{"formula": "Ba2RuTaO6", "sg": "P4/mmm", "case": "+3.6% biaxial strain in the (001) plane, other dimensions held", "xc": "PBEsol", "net magnetic moment μ [Bohr magnetons per atom]": 0.1}
{"formula": "tetragonal Ti2HfN3", "sg": "I4/mmm", "xc": "SevenNet-0 (machine-learned potential)", "volume per atom [Å3/atom]": 10}
{"formula": "tetragonal copper monoxide", "sg": "P42/mmc", "xc": "LDA", "remark": "without LO-TO splitting", "ω_max(Γ) [1/cm]": 566, "expt.": "CuO (monoclinic (tenorite), C2/c): highest zone-centre phonon = 625 cm⁻¹ (powder, 300 K, Raman spectroscopy)"}
{"formula": "HfZr2TaO8", "sg": "P-4m2", "case": "-3% biaxial strain in the (100) plane", "xc": "PBEsol", "computed band-gap energy [eV]": 0.0}
{"formula": "tetragonal Mn2LuKF8", "sg": "I422", "xc": "PBE+U", "net magnetic moment μ [Bohr magnetons per atom]": 0.0}
{"formula": "W2NbC3", "sg": "Immm", "xc": "PBE", "formation energy per atom [eV per atom]": -0.1}
{"formula": "tetragonal Ni4PtCo2Fe", "sg": "P-4m2", "xc": "RPBE", "formation energy per atom [eV per atom]": -0.1}
{"formula": "PbHgI4", "sg": "P3m1", "xc": "PBEsol+D3", "CBM effective mass [m_e]": 0.47}
{"formula": "Ti3Si3C5", "sg": "Cm", "xc": "PBEsol", "calculated density [g/cc]": 4.284, "⟨dNN⟩ [Å]": 1.904, "a-axis length [Å]": 4.379, "lattice constant b [Å]": 10.12, "lattice constant c [Å]": 5.391, "β angle of the conventional unit cell [deg]": 110.9}
{"formula": "GeSi5C2", "sg": "R3m", "xc": "PBE", "volume per atom [Å3/atom]": 15}
{"formula": "Cu", "sg": "Fm-3m", "case": "at 2.5 GPa", "xc": "rSCAN", "volume per atom [Å3/atom]": 11, "expt.": "Cu (Fm-3m) at ambient pressure: volume = 11.50 Å³/atom (diffraction)"}
{"formula": "tetragonal MnPdSb", "sg": "I-4m2", "xc": "PBE", "remark": "not the ground state", "volume per atom [Å3/atom]": 20, "expt.": "MnPdSb (F-43m): volume = 20.16 Å³/atom (diffraction)"}
{"formula": "cubic K3NaS2", "sg": "Fd-3m", "xc": "LDA", "formation energy per atom [eV per atom]": -1.0}
{"formula": "GaAlN2", "sg": "P3m1", "case": "+0.5% biaxial strain in the (0001) plane", "xc": "PBEsol", "CBM effective mass [m_e]": 0.23}
{"formula": "Na2Bi2SO3", "sg": "Imm2", "xc": "MACE-MPA-0+D3(BJ) (machine-learned potential)", "formation energy per atom [eV per atom]": -1.3}
{"formula": "orthorhombic Mg4Cd3O7", "sg": "Imm2", "case": "+1% uniaxial strain along [010]", "xc": "mBJ", "computed band-gap energy [eV]": 3.0}
{"formula": "ZnSiN2", "sg": "R3m", "xc": "LDA", "computed Eg^dir [eV]": 0.688}
{"formula": "trigonal SnSi7C8", "sg": "P3m1", "case": "-3% uniaxial strain along [11-20]", "xc": "GFN1-xTB (tight binding)", "volume per atom [Å3/atom]": 11}
{"formula": "CaTiB4C4", "sg": "P4/m", "case": "-3% biaxial strain in the (001) plane, other dimensions held", "xc": "PBEsol", "computed band-gap energy [eV]": 0.0}
{"formula": "tetragonal scandium orthoniobate", "sg": "P-4m2", "xc": "PBE", "computed Eg^dir [eV]": 2.123, "expt.": "ScNbO4 (P2/c): optical gap = 4.8 eV (from a fit with excitons, not a Tauc plot, at room temperature, by diffuse reflectance, on a powder)"}
{"formula": "Al3As2Sb", "sg": "Pm", "xc": "AM05", "mh* (harmonic average over directions) [m_e]": 0.213}
{"formula": "rutile TiO2", "sg": "P42/mnm", "xc": "CHGNet 0.3.0 (machine-learned potential)", "stiffness matrix element C44 [GPa]": 92.00, "νH": 0.300, "expt.": "C44 = 125 GPa (rutile, single crystal, 293 K), Poisson's ratio = 0.27 (rutile)"}
{"formula": "O1-nickel(IV) oxide", "sg": "P-3m1", "case": "+1.5% biaxial strain in the (0001) plane", "xc": "LDA", "remark": "without LO-TO splitting", "ω_max(Γ) [1/cm]": 646}
{"formula": "cubic perovskite MoCaO3", "case": "at 3 GPa", "xc": "r2SCAN", "volume per atom [Å3/atom]": 12, "expt.": "MoCaO3 (Pnma) at ambient pressure: volume = 11.84 Å³/atom (diffraction)"}
{"formula": "trigonal PdReAs", "sg": "P31m", "case": "on the lattice of MnPdAs", "xc": "PBE", "density of states N(E) averaged over approximately EF ± 0.2 eV [states/eV per atom]": 0.908}
{"formula": "hexagonal FeInO3", "sg": "P63/mmc", "xc": "SCAN", "net magnetic moment μ [Bohr magnetons per atom]": 1.0}
{"formula": "In3Ga5Sb8", "sg": "P3m1", "xc": "PET-MAD-S 1.6 (machine-learned potential)", "Voigt–Reuss–Hill shear modulus [GPa]": 25.80, "E_VRH [GPa]": 65.07, "stiffness matrix element C11 [GPa]": 82.30, "stiffness matrix element C12 [GPa]": 29.32, "stiffness matrix element C13 [GPa]": 21.73, "stiffness matrix element C33 [GPa]": 98.14}
{"formula": "cubic Hf3N4", "sg": "I-43d", "xc": "HSE06@PBE", "computed band-gap energy [eV]": 2.1, "expt.": "band gap = 2.05 eV (soft X-ray absorption and emission spectroscopy)"}
{"formula": "cubic potassium hexabromoselenate(IV)", "sg": "Fm-3m", "xc": "PBE+D3", "computed Eg^dir [eV]": 1.924}
{"formula": "orthorhombic Mo3WS8", "sg": "Pmm2", "case": "+1% biaxial strain in the (010) plane", "xc": "PET-OMAD-S+D3(BJ) (machine-learned potential)", "volume per atom [Å3/atom]": 17}
{"formula": "rhombohedral aluminum(III) oxide", "sg": "R-3", "xc": "GW (G0W0 from PBE)", "computed Eg^dir [eV]": 8.345, "expt.": "Al2O3 (sapphire, R-3c): band gap = 9.0 eV"}
{"formula": "Ge2PbSiN4", "sg": "I-4", "xc": "r²SCAN+SOC", "remark": "doubtful: it includes the strain energy of another functional's geometry", "formation energy per atom [eV per atom]": 0.1}